r²SCAN run on rhombohedral Pd2Se3 (#166) finished: N(E) within ~0.2 eV of EF = 0.522 states/eV per atom
GGA-PBEsol run on orthorhombic TaCu2 (#71), on the lattice of VCu2 finished: N(E) within ~0.2 eV of EF = 0.352 states/eV per atom, mean Fermi velocity ⟨vF⟩ = 5.389 10⁵ m/s
GGA-PBEsol run on monoclinic Pb2CN2Cl2 (#12) finished: volume = 20.8 Å³ per atom
rVV10 run on hexagonal BTe3O3F15 (#176), +1.5% biaxial strain in the (0001) plane finished: volume = 14.8 Å³ per atom [observed: unstrained BTe3O3F15 (P63/m): volume = 15.40 Å³/atom (diffraction)]
MACE-MPA-0 (machine-learned potential) run on cubic Cu4As6N12O (#217) finished: incompressibility = 97 GPa
HSE run on RuNi3Cu4 (Cmm2), +1.12% shear strain between [010] and [100] finished: total magnetic moment per atom = 0.51 μB per atom
MACE-MPA-0 (machine-learned potential) run on tetragonal ordered PbSe0.5S0.5 (#123), +1.5% biaxial strain in the (001) plane, other dimensions held finished: E_strained − E_unstrained = 4.557 meV/atom, avg. in-plane stress (+ = tension) = 1.617 GPa
PBEsol+SOC run on NiCoAl4 (P3m1) (remark: doubtful) finished: N(E) within ~0.2 eV of EF = 0.486 states/eV per atom
LDA run on CsRbBr2F4 (R-3m) (remark: doubtful: it relaxed to a cell whose proportions differ from the given one's by over 8%) finished: harmonic average of the effective mass of holes over crystal directions = 1.725 m_e, G_VRH = 16.16 GPa, Young's modulus (Voigt–Reuss–Hill average) = 42.49 GPa, elastic stiffness c11 = 54.45 GPa, elastic stiffness c12 = 26.87 GPa
SevenNet-0 (machine-learned potential) run on orthorhombic Ag2HgPbSe4 (#31) (remark: without LO-TO splitting) finished: maximum zone-center phonon frequency (no LO-TO splitting) = 160 cm^-1
GGA-PBEsol run on tetragonal Zr4RuRh (#123) finished: E_f = -0.49 eV/atom
r2SCAN+rVV10 run on beta-plumbous oxide (#57), +2% uniaxial strain along [010], other dimensions held finished: median optical transition energy = 5.308 eV, E_strained − E_unstrained = 0.700 meV/atom, uniaxial stress (tension positive) = 0.912 GPa
HSE run on monoclinic TaWCr2C4 (#12) finished: calculated electronic band gap = 0.00 eV
LDA run on CF3I (Cmce), at 1.5 GPa finished: harmonic average of the effective mass of holes over crystal directions = 1.388 m_e
MS2 run on orthorhombic ScGa2YN4 (#25) (remark: doubtful: it includes the strain energy of another functional's geometry) finished: E_f = -0.89 eV/atom
optB86b-vdW run on delafossite PdCoO2, +3% shear strain between [1-100] and [0001] finished: N(E) within ~0.2 eV of EF = 0.169 states/eV per atom, mean Fermi velocity ⟨vF⟩ = 5.081 10⁵ m/s
r²SCAN run on tetragonal Ir4Hg3Si (#139) finished: theoretical density = 18.07 g/cm^3, average nearest-neighbor distance ⟨dNN⟩ = 2.704 Å, lattice constant a = 4.272 Å, unit-cell parameter c = 14.09 Å, average first-shell bond length around the Hg site = 2.941 Å
BLYP run on Lu3SiN (Cmcm) (remark: doubtful: it includes the strain energy of another functional's geometry) finished: E_f = -1.00 eV/atom
mBEEF run on tetragonal NaAlSe2 (#122) (remark: doubtful: it relaxed to a cell whose proportions differ from the given one's by over 8%) finished: electron effective mass m* = 0.27 m_e
HSE run on tetragonal YbFe2Ge2 (#139), spins alternating (110) planes finished: volume = 18.1 Å³ per atom
PBEsol+DMFT run on Na2ScTiO4 (P2/m) finished: highest long-lived on-site d-electron moment in the paramagnetic (PM) phase = 0.910 μB, max. instantaneous d moment = 1.330 μB
WC run on Ru2NiAl3 (P4/mmm) finished: R(589 nm) = 45.08 %, RI at 589 nm = 2.409, k at 589 nm = 2.434, RI at 193 nm = 2.540, k at 193 nm = 1.649
TASK run on tetragonal Mg2Co2Si (#127) finished: calculated electronic band gap = 0.00 eV
GGA-PBEsol run on tetragonal CrPd9Au2 (#139), I4/mmm order with 67% unlike pairs finished: spin polarization P close to the Fermi level = 21.69 %
PET-OMAD-S (machine-learned potential) run on tetragonal ordered Mo0.5W0.5O3 (#99) finished: volume = 13.9 Å³ per atom
LDA run on RaSrSTe (R3m) finished: harmonic average of the effective mass of holes over crystal directions = 0.446 m_e
rVV10 run on naphthalene (C10H8) finished: G_VRH = 5.49 GPa, Young's modulus (Voigt–Reuss–Hill average) = 14.29 GPa, νH = 0.303
r²SCAN run on triclinic cupric tungstate (#2), at 6 GPa (remark: doubtful: the cell's symmetry or starting geometry may have kept it from a lower structure) finished: N(E) within ~0.4 eV of EF = 0.564 states/eV per atom
OFR2 run on ZrPdGe (P63mc) finished: volume = 17.5 Å³ per atom
r²SCAN run on tetragonal C (carbon) (#96) finished: calculated minimum direct band gap = 5.882 eV [observed: C (diamond, Fd-3m): smallest direct gap = 7.12 eV (onset of direct absorption, natural diamond, optical absorption)]
rVV10 run on tetragonal CHN, at 0.5 GPa finished: volume = 11.8 Å³ per atom
r²SCAN run on rhombohedral Ag2HfSeO6 (#146) finished: electron effective mass m* = 0.37 m_e